Calculated properties

Compound, Symmetry, experimental value, Method, Mean atomic volume [Å3/atom]
titanium nitride Ti2N, Pbcn, Ti2N (I41/amd): volume 12.58 Å³/atom (diffraction), PBEsol, 12
TiV4B6, Cmmm, -, r2SCAN, 9
CuInSiTe4, I-4, -, r2SCAN, 31
antifluorite Mg2Sn, Fm-3m, volume 25.80 Å³/atom (diffraction), r2SCANh, 26
AgSi2AsP2, Cc, -, r2SCAN, 20
lithium oxide Li2O, Fm-3m, volume 8.23 Å³/atom (diffraction), r2SCAN, 8
lanthanum yttrium carbide La2YC2, P-3m1, -, r2SCAN, 24
rubidium copper oxide Rb3Cu7O5, P-62c, -, r2SCAN+U, 18